Volume: theory against experiment

C3H6P2O3 (Pmn21)
- calculated, r²SCAN+rVV10: 10.55 Å³/atom
- calculated, r²SCAN+D4: 10.73 Å³/atom
- experiment: 11.12 Å³/atom (173 K, diffraction)

NaBaSbSe3 (P21/c)
- calculated, r²SCANh: 30.82 Å³/atom
- calculated, r²SCAN+rVV10: 30.09 Å³/atom
- calculated, DFT-HSE06: 30.9 Å³/atom
- experiment: 30.18 Å³/atom (296 K, diffraction)

LaAuSb2 (P4/nmm)
- calculated, DFT (LDA): 24.8 Å³/atom
- calculated, PBE+D3: 25.35 Å³/atom
- calculated, DFT-r2SCAN: 26.51 Å³/atom
- calculated, optB88-vdW: 26.59 Å³/atom
- calculated, PBE0: 26.12 Å³/atom
- calculated, vdW-DF3-opt2: 25.95 Å³/atom
- calculated, DFT-HSE06: 26.14 Å³/atom
- calculated, vdW-DF-cx: 25.46 Å³/atom
- experiment: 25.66 Å³/atom (diffraction)

Na2MnP5O15 (P21/m)
- calculated, r²SCAN+U: 13.04 Å³/atom
- experiment: 12.99 Å³/atom (diffraction)